{"compound": "CaO", "system": "at 8 GPa", "method": "PBE0@PBE", "calculated minimum direct energy gap [eV]": 6.723, "experiment": "CaO (NaCl structure, Fm-3m) at ambient pressure: smallest direct gap = 6.88 eV (2 K, at X)"}
{"compound": "cubic Li2CuSb", "space_group": "F-43m, #216", "system": "+2% uniaxial strain along [111]", "method": "PBEsol", "calculated minimum direct energy gap [eV]": 0.877}
{"compound": "cubic Na3Sb", "space_group": "Fm-3m, #225", "method": "PBEsol", "calculated minimum direct energy gap [eV]": 0.489, "experiment": "Na3Sb (hexagonal, Na3As type, P63/mmc): band gap = 1.1 eV (n-type)"}
{"compound": "rhombohedral Ca2NCl", "space_group": "R-3m, #166", "system": "on the lattice of Sr2NCl", "method": "LAK", "calculated minimum direct energy gap [eV]": 2.442}
{"compound": "β-cristobalite SiO2", "space_group": "I-42d, #122", "method": "GW (G0W0@PBE)", "calculated minimum direct energy gap [eV]": 8.930, "experiment": "SiO2 (P42/mnm): optical gap = 8.75 eV (single crystal, 290 K, optical absorption threshold)"}
{"compound": "cubic CaF2", "system": "on the lattice of CdF2", "method": "SCAN", "calculated minimum direct energy gap [eV]": 8.285, "experiment": "unstrained CaF2 (Fm-3m): smallest direct gap = 12.1 eV (far-UV reflectance)"}
{"compound": "AlSb", "space_group": "F-43m", "system": "at 6 GPa", "method": "PBEsol", "calculated minimum direct energy gap [eV]": 2.179, "experiment": "AlSb (F-43m) at ambient pressure: smallest direct gap = 2.2 eV"}
{"compound": "trigonal Al2GaN3", "space_group": "P-3m1, #164", "method": "HSE06", "calculated minimum direct energy gap [eV]": 5.545, "experiment": "Al2GaN3 (alloy, P63mc): band gap = 4.87 eV (film, optical transmittance and reflectance)"}
{"compound": "rutile GeO2", "space_group": "P42/mnm", "system": "-2.4% biaxial strain in the (001) plane", "method": "PBE", "calculated minimum direct energy gap [eV]": 1.020, "experiment": "unstrained GeO2 (rutile, P42/mnm): optical gap = 5.35 eV (direct-allowed transition)"}
{"compound": "zinc-blende CdS", "space_group": "F-43m, #216", "system": "+2.4% uniaxial strain along [111]", "method": "HSE06@PBE", "calculated minimum direct energy gap [eV]": 1.948, "experiment": "unstrained CdS (sphalerite, F-43m): band gap = 2.42 eV (298 K)"}
{"compound": "zinc-blende CdSe", "system": "-1.6% uniaxial strain along [001]", "method": "PBEsol", "calculated minimum direct energy gap [eV]": 0.403, "experiment": "unstrained CdSe (sphalerite, F-43m): band gap = 1.7 eV (300 K, direct)"}
{"compound": "NaCl", "system": "+1.5% biaxial strain in the (001) plane, other dimensions held", "method": "HSE06", "calculated minimum direct energy gap [eV]": 6.479, "experiment": "unstrained NaCl (rock salt, Fm-3m): band gap = 8.75 eV (mostly low-temperature values)"}
{"compound": "Nowotny–Juza LiMgAs", "method": "HSE06", "calculated minimum direct energy gap [eV]": 2.509}
{"compound": "rhombohedral CsBrF6", "space_group": "R-3, #148", "method": "PBE0@PBE", "calculated minimum direct energy gap [eV]": 6.094}
{"compound": "rhombohedral GaScN2", "space_group": "R3m, #160", "system": "on the lattice of GaAlN2", "method": "mBJ", "calculated minimum direct energy gap [eV]": 4.506}
{"compound": "CdZn3S4", "space_group": "Cm", "method": "LDA", "calculated minimum direct energy gap [eV]": 1.712, "experiment": "Cd0.25Zn0.75S (alloy, P63mc): band gap = 3.2 eV (film, optical absorption)"}